Calculated properties

Q: What does PBEsol give for Nb2RuVO8 (Immm) (-1% biaxial strain in the (001) plane) (remark: doubtful)?
A: The volume per atom is 10.7 A^3/atom.

Task: estimate the PBEsol result for OII-HfO2 (at 4.5 GPa).
Answer: volume per atom 9.6 A^3/atom
When HfO2 (P21/c) at ambient pressure is measured, the volume is 11.53 Å³/atom (diffraction).

Task: estimate the PBEsol result for ZnHfO3 (R32).
Answer: CBM effective mass 0.36 m_e

Task: estimate the PBE result for trigonal Te (P3121).
Answer: volume per atom 35.0 A^3/atom
In experiments on it, the volume is 33.94 Å³/atom (diffraction).

Q: What does PBE give for sphalerite (ZnS)?
A: The calculated direct band gap is 2.019 eV.
In the lab, ZnS (F-43m) shows a band gap of 3.68 eV (cubic, 298 K).

Task: estimate the PBE+U result for Cr2S3O9 (P6_3/m).
Answer: ΔH_f -1.86 eV atom⁻¹

Q: What does LDA give for gamma-Ge3N4?
A: The volume per atom is 9.8 A^3/atom.

Task: estimate the PBE+D3(BJ) result for Sb (Im-3m).
Answer: ΔE (vs. R-3m phase) 163.1 meV atom⁻¹

Task: estimate the PBE+U result for Rh4EuB (P6/mmm).
Answer: largest on-site spin moment 6.640 μB

Q: What does PBEsol give for CuS (P4_2/mmc)?
A: The electronic density of states near the Fermi level (within about 0.2 eV) is 0.373 states/eV per atom and the Fermi-surface average of v_F is 6.529 10⁵ m/s.

Task: estimate the BLYP result for AgLaO2 (P6_3/mmc).
Answer: calculated energy gap 2.83 eV

Task: estimate the ADP (force field) result for α-Zr (-3.6% biaxial strain in the (0001) plane).
Answer: strain energy 39.72 meV atom⁻¹ and mean in-plane normal stress in the tension-positive convention -7.596 GPa